Q: What does PBE give for a neutral vacant Pb site in trigonal Pb3SiGe2C6 (space group P31m) (36-site supercell, all Δμ = 0 relative to the elemental phases)?
A: The formation energy is 3.6 eV.

Task: estimate the PBEsol result for monoclinic InAlGa2O6 (space group Cm).
Answer: formation energy -2.1 eV/atom

Measurements on AlAs (F-43m) find a volume of 22.67 Å³/atom (diffraction).
Q: What does PBEsol give for aluminum arsenide (AlAs)?
A: The volume is 23 Å³/atom.

Q: What does PET-OMAD-S (machine-learned potential) give for monoclinic ordered Mo0.5W0.5Te2 (space group C2/m) (remark: doubtful: it includes the strain energy of another functional's geometry)?
A: The formation energy is -0.1 eV/atom.

Task: estimate the r2SCAN+rVV10 result for substitutional Au in silver (Ag) (sublattice concentration 1/27).
Answer: substitution energy -0.2 eV

When Sn (I41/amd) is measured, the mean surface energy is 0.673 J/m² (at melting point, in vacuum, zero creep).
Task: estimate the PET-MAD-S 1.6 (machine-learned potential) result for the body-centered tetragonal tin(110) surface (space group I4/mmm) (slab thickness = 5.0 Å).
Answer: surface energy 0.2 J/m2

Task: estimate the PBE result for trigonal Cd2HgS2Se (space group P3m1).
Answer: lattice constant a 4.275 Å and lattice constant c 10.46 Å

Q: What does PET-OMAD-S (machine-learned potential) give for a neutral Mo vacancy (next to 4 Co and 4 Mo) in Mo2CoAl (space group F-43m) (32-atom cell, from the pure elements)?
A: The formation energy is 1.9 eV.

Task: estimate the PBE result for a neutral Al vacancy (site 3 of 3) in GaAl3O6 (space group R3) (40-atom cell).
Answer: net spin moment of the cell 3 μB and largest spin moment on one atom 0.362 μB

Task: estimate the MACE-MPA-0 (machine-learned potential) result for monoclinic Ca4HfZr3S12 (space group Pm).
Answer: shear modulus (Hill average) 25.08 GPa, Young's modulus (Hill average) 64.76 GPa, highest zone-centre vibration of the computed cell 349.5 cm⁻¹, energy of mixing from CaZrS3 and CaHfS3 in the Pnma structure 0.216 meV/atom, Poisson's ratio (Hill average) 0.291 and longitudinal speed of sound in a polycrystal 4.761 km/s

Q: What does MACE-MPA-0 (machine-learned potential) give for monoclinic HfSn2GeSi2N8 (space group Pm)?
A: The volume is 14 Å³/atom.

Task: estimate the PBEsol result for the tetragonal Fe4Ni(110) surface (space group I4/m) (slab thickness = 13.3 Å).
Answer: mean distance to the nearest neighbour 2.410 Å, distance between the film's outermost nuclei 12.25 Å and shortest distance between two atoms 2.386 Å

Task: estimate the AM05 result for monoclinic Be2Ge2As3P (space group Pm).
Answer: density of states within about 0.4 eV of the Fermi level 0.051 states/eV per atom

Q: What does PBE+D3(BJ) give for Si-site In (site 2 of 2) in tetragonal ordered Si2.5Ge0.5N4 (space group I-4) (doped with 20% indium)?
A: The net spin moment of the cell is 0.999 μB and the largest spin moment on one atom is 0.116 μB.

Q: What does AM05 give for a neutral vacant Li site (site 1 of 2) in rhombohedral Li2TaNbO6 (space group R3) (periodic cell with 40 atoms)?
A: The net spin moment of the cell is 0.999 μB and the largest spin moment on one atom is 0.109 μB.

Task: estimate the PBEsol result for the tetragonal perovskite strontium hafnate(100) surface (slab thickness = 11.4 Å).
Answer: surface energy 1.3 J/m2